At the DFT-HSE06 level, As₂GaIn₃P₂ (Cm) (-1.6% biaxial strain in the (010) plane) shows a calculated band-gap energy of 0.83 eV. At the HSE06@PBE level, AlN (Fm-3m) (+2% biaxial strain in the (111) plane, other dimensions held) shows a calculated band-gap energy of 5.37 eV. When unstrained AlN (2H, P63mc) is measured, the band gap is 6.2 eV (direct). According to PBE+D3, Cd₃HgS₃Se (Pm) (+1.5% uniaxial strain along [001]) has a calculated band-gap energy of 0.54 eV. According to DFT-PBEsol, CdHg₃S₆Zn₂ (P3m1) has a calculated band-gap energy of 0.20 eV. At the HSE06@PBE level, 2H-AlP shows a calculated band-gap energy of 2.68 eV. Experiment gives AlP (F-43m) a band gap of 2.45 eV (300 K, indirect absorption edge). At the DFT-PBEsol level, ZrTi2N3 (I4/mmm) (-4.5% uniaxial strain along [100], other dimensions held) shows a calculated band-gap energy of 0.00 eV. According to B3LYP, CdHgBr2I2 (P-4m2) (+1% uniaxial strain along [110], other dimensions held) has a calculated band-gap energy of 2.45 eV. At the GW (G₀W₀@PBE) level, rock-salt CaS (Fm-3m) shows a calculated band-gap energy of 4.18 eV. In experiments on it, the band gap is 4.43 eV.